First-principles data

## InAlO3 [Pm-3m]
r2SCAN results
volume per atom: 9.9 Å³ per atom

## IrMoW2O8 [#35]
PW91 results
electronic density of states near the Fermi level (within about 0.4 eV): 0.536 states/eV per atom

## Al10MoW [#149], +3.38% shear, axes [11-20] and [1-100]
PET-OMAD-S (machine-learned potential) results
E(ε) − E(0): 4.798 meV atom⁻¹
shearing stress (τ): 3.126 GPa

## hcp Cu, ε_biax = -1.2% in the (11-20) plane
PBE results
electronic density of states near the Fermi level (within about 0.2 eV): 0.321 states/eV per atom
mean Fermi speed: 9.606 10⁵ m/s
E(ε) − E(0): 2.526 meV atom⁻¹
half-trace of the in-plane stress tensor (compression negative): -2.725 GPa

## Fe2NbZr [#38]
PBEsol results
ΔE_f: -0.06 eV/atom

## VMo2WS8 [#25], ε_biax = -0.75% in the (100) plane
GFN1-xTB (tight binding) results
volume per atom: 16.6 Å³ per atom

## InEuF5 [#19]
PBE+U results
net magnetization: 1.00 μ_B/atom

## VMnAsSb [#156], at 4 gigapascals
PBEsol results
volume per atom: 16.4 Å³ per atom

## β′-ZnAg
r2SCAN results
elastic stiffness coefficient c44: 62.28 GPa
ν (Hill average): 0.386
expt.: C44 = 54.8 GPa (ultrasonic pulse-echo data of Matsuo 1980)

## CaF2 [Fm-3m]
HSE03 results
calculated E_g: 9.21 eV
expt.: band gap = 12.1 eV

## NbVCN [#156]
PBEsol results
ΔE_f: -0.75 eV/atom

## MnP-type NiSi [Pnma], at 6 GPa
PBE results
electronic density of states near the Fermi level (within about 0.2 eV): 0.259 states/eV per atom

## tetragonal SrC2 [#139], uniaxial strain ∥ [110]: -3%
PBEsol results
E(ε) − E(0): 5.483 meV atom⁻¹
longitudinal stress in uniaxial tension (+) or compression (−): -3.302 GPa

## Cu2OSe [#187]
HSE06 results
net magnetization: 0.08 μ_B/atom

## Bi2Pb2Se5 [#164]
HSE06@PBE results
calculated E_g: 0.79 eV

## AlScZnO4 [#74], constrained to the ZnGaAlO4 lattice
r2SCAN results
elastic Debye temperature θ_D: 673.0 K

## CuAuRb2O2 [#12]
PBEsol results
ΔE_f: -0.90 eV/atom

## In2S [Pn-3m]
PBE results
remark: without LO-TO splitting
highest-frequency Γ mode without LO–TO splitting: 106 cm-1

## CoRuSi4 [#123]
MACE-MPA-0 (machine-learned potential) results
bulk elastic modulus: 166 GPa

## SnMgO2 [#99]
r2SCAN results
remark: doubtful: it includes the strain energy of another functional's geometry
ΔE_f: -1.93 eV/atom

## Nb2WZrSe8 [Imm2]
PBE+D3(BJ) results
electronic density of states near the Fermi level (within about 0.4 eV): 0.627 states/eV per atom

## ZrHfAl4C5 [#160], uniaxial strain ∥ [11-20]: -0.75%
MACE-MPA-0 (machine-learned potential) results
volume per atom: 12.0 Å³ per atom

## SiO2 [P6222], +1% biaxial strain in the (11-20) plane
LDA results
remark: doubtful
m_h* (harmonic average over directions): 3.014 mₑ

## In2Ag2SeTe3 [#6], Pm chemical order, 50% hetero-pairs
PBEsol results
calculated E_g: 0.00 eV